First-principles data

Ti₃Cr₂N₅ (C2/m, No. 12); PBEsol; computed electronic band gap: 0.00 eV
ordered Sn₀.₅Si₀.₅O₂ (Cmmm, No. 65), (0 1 0) face, 9.8 Å film; HSE06@PBE; electron affinity χ: 5.47 eV
GaBN₂ (P3m1, No. 156), (112̄0) face, 8.6 Å film; LDA; electron affinity χ: 3.35 eV
B2 TiOs (Pm-3m), neutral Ti vacancy, 32-atom cell, Os-rich; TPSS (remark: doubtful: it includes the strain energy of another functional's geometry); defect formation enthalpy ΔH_f: 3.63 eV
willemite-II Si3N4 (I-43d), C substituting for N, 12.5% C; PBE (remark: doubtful: the moment doesn't fit the electron count, so bands are partly filled on this k-mesh); total magnetic moment per cell: 0.667 μB; largest local magnetic moment (spin contribution): 0.262 μB
ReSTe (F4̄3m, No. 216), (0 0 1) face, 15.3 Å film; HSE03; work function φ: 4.84 eV
low cristobalite (silicon(IV) oxide), (1 0 0) face, 5.0 Å film; AM05; computed direct gap E_g,dir: 5.735 eV; vs expt.: bulk SiO2 (P42/mnm): optical gap = 8.75 eV (single crystal, 290 K, optical absorption threshold)
WNbS₂Se₂ (P3m1, No. 156), substitutional N on the Se site (next to 3 Nb), 1 in 8; PBE+D3(BJ); electronic density of states near the Fermi level (within about 0.4 eV): 0.373 states/eV per atom
ordered Sc₀.₂₅Al₀.₇₅N (Pm3̄m, No. 221), neutral Al vacancy, 32-atom cell, from the pure elements; PET-OMat-S (machine-learned potential); defect formation enthalpy ΔH_f: 6.52 eV
LiCaH₃ (Pm3̄m, No. 221); PBEsol; n_e − n_o: 0.000
SrPbTi2O6 (P4mm), Ta substituting for Ti, 25% Ta; PBE (remark: doubtful); relative change in mean atomic volume: -1.148 %
Sb₂S₃ (diantimony trisulfide), substitutional Ti on the Sb site (3-fold site) in a sheet, 1 in 12; PBEsol; a-axis lattice constant: 3.779 Å; lattice parameter b: 13.79 Å; height difference Δz between the highest and lowest atoms: 6.652 Å; mean dopant-site bond length (CN = 3): 2.299 Å; per-atom area change ΔA/A_0: -0.556 %
C (carbon), 2D sheet; HSE03 (remark: doubtful); work function φ: 4.27 eV
ordered Ge₀.₇₅Si₀.₂₅ (R3m, No. 160), substitutional Sb on the Ge site (next to 4 Ge), 1 in 21; PBE; ΔE_sub: 0.78 eV
CoNi₂Cu₂ (I4/mmm, No. 139); PET-OMat-S (machine-learned potential); polycrystalline shear modulus in the Voigt-Reuss-Hill approximation: 69.69 GPa; Young's modulus (Voigt–Reuss–Hill average): 184.8 GPa; C11: 306.1 GPa; C12: 84.82 GPa; C13: 147.3 GPa; C33: 223.0 GPa
MgZn3O4 (P3m1), P substituting for O (site 2 of 4), 1 in 16; PBEsol; ΔE_sub: 4.72 eV
ScCu₃In₂O₆ (C2/m, No. 12); PBEsol; minimum optical phonon frequency ω_min at the Γ point (imaginary modes negative): 58.51 cm-1
Fe₃Co₂ (Fmmm, No. 69); EAM (force field); mean atomic volume: 11.5 Å³ per atom
CsCl-type thallium monoiodide (Pm3̄m, No. 221), (1 1 0) face, 14.9 Å film; WC; computed direct gap E_g,dir: 1.939 eV; vs expt.: bulk TlI (Cmcm): band gap = 2.79 eV
ordered In₀.₅Al₀.₅P (P4̄m2, No. 115), neutral In vacancy, under -1% of biaxial strain in the (001) plane, 32-atom cell, from the pure elements; MACE-MPA-0 (machine-learned potential); defect formation enthalpy ΔH_f: 2.71 eV
rutile germanium(IV) oxide (P4₂/mnm, No. 136), (1 0 0) face, 8.9 Å film; PET-OMat-S (machine-learned potential); specific surface energy: 0.83 J/m²
TiGe₂O₆ (C222, No. 21); MACE-MPA-0 (machine-learned potential); formation energy: -2.24 eV/atom
Zn4S3Se (Pm), In substituting for Zn (site 1 of 4), 6.25% In; PBEsol; total magnetic moment per cell: 0.925 μB; largest local magnetic moment (spin contribution): 0.239 μB
NaCl-type barium monotelluride, (1 1 0) face, 4.9 Å film; PBEsol; computed electronic band gap: 2.29 eV
FePO₃ (R3m, No. 160), neutral P vacancy, 40-atom cell, from the pure elements; LDA (remark: doubtful: it includes the strain energy of another functional's geometry); defect formation enthalpy ΔH_f: 4.46 eV
CsCl-type MgAu, (1 1 0) face, 11.5 Å film; PBE (remark: doubtful: it includes the strain energy of another functional's geometry); specific surface energy: 0.80 J/m²
La₃In, (111)-oriented film, about 9 Å thick, with Sn for the outermost In; optB88-vdW; electronic density of states near the Fermi level (within about 0.2 eV): 1.373 states/eV per atom
WSSe (R3m), sheet, 2 layers; r2SCAN; computed direct gap E_g,dir: 1.364 eV; vs expt.: WSSe (alloy, P63/mmc): optical gap = 1.77 eV (1 layer, micro-photoluminescence peak)
VSe₂ (vanadium(IV) selenide) (P3̄m1, No. 164), 2D sheet, 1 layer; PBE+D3(BJ) (remark: not the ground state); energy of cleavage: 0.61 J/m²
HfSeS, 2D sheet; vdW-DF-cx; valence band maximum below the vacuum level: 5.92 eV
SnGeS2Te2, sheet; r2SCAN (remark: doubtful); work function φ: 5.28 eV
ordered Sn₀.₅Ge₀.₅Se₀.₅Te₀.₅ (R3m, No. 160), (0 1 0) face, 8.4 Å film; HSE06; electron affinity χ: 3.87 eV